First-principles data

Tl2IBr [Fm-3m] was studied in rev-vdW-DF2, where its atomic volume equals 34 A^3/atom.
Within r²SCAN+U+rVV10, LiFeW3Cl12 [P312] is found to have an atomic volume of 23 A^3/atom.
La3Bi2Sb [P-3m1] was studied in r2SCAN, where its atomic volume equals 36 A^3/atom.
Within r²SCAN+D4, LiLa2BiI6 [Cm] is found to have an atomic volume of 38 A^3/atom.
Tl3Ge2F11 [Immm] was studied in r2SCAN, where its atomic volume equals 19 A^3/atom.
Within r²SCAN+rVV10, PdAsS [C2/c] is found to have an atomic volume of 20 A^3/atom. Measurements on PdAsS (P213) find a volume of 17.56 Å³/atom (diffraction).
KYTe2 [P63/mmc] was studied in r²SCAN+rVV10, where its atomic volume equals 35 A^3/atom.
Within r2SCAN, PaNpF9 [P422] is found to have an atomic volume of 12 A^3/atom.